Within hybrid DFT (HSE06), B3AlNAs3 in Amm2 is found to have a computed band gap of 0.7 eV.
A slab model of the (110) surface of GaAu2Zr (~9 Å thick) was studied in DFT (PBEsol), where its lattice constant a equals 4.649 Å, its lattice constant b equals 6.574 Å, its mean distance to the nearest neighbour equals 2.784 Å and its height between the outermost atoms equals 7.503 Å.
Within DFT (r2SCAN), inverse perovskite Sr3GeO in Pnma, No. 62 is found to have a volume of 26 Å³/atom. Measurements on it find a volume of 25.73 Å³/atom (diffraction).
Rh2AgSi in P4/mmm was studied in DFT (r2SCAN), where its density of states within about 0.4 eV of the Fermi level equals 0.451 states/eV per atom.
Within r2SCAN+SOC, a neutral V_{Cu} center in Cu2MgSr in P63/mmc, No. 194 (32-site supercell) is found to have a density of states within about 0.4 eV of the Fermi level of 0.469 states/eV per atom.
Au substituting for Ir in V6IrNi in Pm-3 (1 in 4) was studied in PET-OMat-S (machine-learned potential), where its substitution energy equals 1.8 eV.
Within DFT (PBEsol), Si substituting for Ge (7-fold site) in Y2PtAl6Ge4 in R-3m (1 in 16) is found to have a density of states within about 0.4 eV of the Fermi level of 0.242 states/eV per atom.
A (10-10)-oriented surface of VAgK2Cl6 in P-3m1, No. 164 (d_slab = 11.9 Å) was studied in hybrid DFT (HSE06), where its electron affinity equals 3.7 eV.